DFT results

3R-molybdenum disulphide (R3m), two-dimensional crystal, 1 ML | r2SCAN | theoretical band gap 1.9 eV
rock salt barium sulphide | PET-OMat-S (machine-learned potential) | formation energy -2.1 eV/atom [observed: formation enthalpy = -460 kJ/mol, or -2.384 eV/atom (298 K, tabulated standard enthalpy)]
CrReO<sub>6</sub>, two-dimensional crystal | PBE | work function 6.6 eV
sphalerite zinc telluride | PBEsol | lattice constant a 6.066 Å [observed: a = 6.104 Å (300 K)]
rhombohedral ordered GaAs<sub>0.4</sub>Sb<sub>0.6</sub> (R3m) | PBE | lattice constant a 4.272 Å | lattice constant c 52.19 Å | density 5.216 g/cm³ | mean distance to the nearest neighbour 2.578 Å | shortest distance between two atoms 2.484 Å
tetragonal ordered Sn<sub>0.5</sub>Si<sub>0.5</sub>O<sub>2</sub> (P-42<sub>1</sub>m), (001)-oriented surface, 11.9 Å thick | PBEsol | ionization potential 5.3 eV
Ru2Al3 (I4/mmm) | LDA (remark: doubtful: it includes the strain energy of another functional's geometry) | formation energy -0.7 eV/atom
tetragonal VTiN<sub>2</sub> (P4/mmm), (110)-oriented surface, 10.3 Å thick | PBEsol | surface energy 1.3 J/m2